Simulation summary

According to r2SCAN+D3(BJ), rhombohedral ordered In₀.₅Ga₀.₅S in R3m, rhombohedral has a volume per atom of 23.8 Å3/atom.
At the optB88-vdW level, HfTa3O8 in C2/m shows a volume per atom of 12.1 Å3/atom.
According to GGA-PBE, Rh2CdPbGe2 in Cm has a volume per atom of 18.7 Å3/atom.
According to GGA-PBEsol, orthorhombic LiC in Immm, orthorhombic has a volume per atom of 11.4 Å3/atom. When it is measured, the volume is 11.99 Å³/atom (diffraction).
At the r2SCAN+rVV10 level, akimotoite (MgSiO₃) shows a volume per atom of 8.7 Å3/atom. In experiments on it, the volume is 8.75 Å³/atom (diffraction).
According to LAK, orthorhombic Sn₄SSe₂Te in Pmmm, orthorhombic has a volume per atom of 29.9 Å3/atom.
According to GGA-PBEsol, tetragonal Lu₂Pd₂In in P4/mbm, tetragonal has a volume per atom of 20.3 Å3/atom.
According to DFT-LDA, monoclinic HfZrTi₄N₆ in C2, monoclinic has a volume per atom of 10.0 Å3/atom.
At the GGA-PBE level, GaSb-I shows a volume per atom of 30.0 Å3/atom.
At the GGA-PBEsol level, rhombohedral ScInO₃ in R3c, rhombohedral shows a volume per atom of 12.1 Å3/atom.
According to MACE-MPA-0 (machine-learned potential), trigonal NiAgIn in P3m1, trigonal has a volume per atom of 16.5 Å3/atom.
At the GGA-PBE level, hexagonal FeTaN₂ in P-6m2, hexagonal shows a volume per atom of 10.3 Å3/atom.